How well do first-principles methods describe Rb2CuCl4·2H2O (P42/mnm)?

Curie temperature. Calculations give 1.8 K with r2SCAN+U. In the lab it is 1.02 K (single crystal, magnetic susceptibility).

Volume. Calculations give 17.89 Å³/atom with r2SCAN+U, 17.24 Å³/atom with r2SCAN+rVV10 and 17.92 Å³/atom with r2SCAN. Experiment gives 17.81 Å³/atom (diffraction).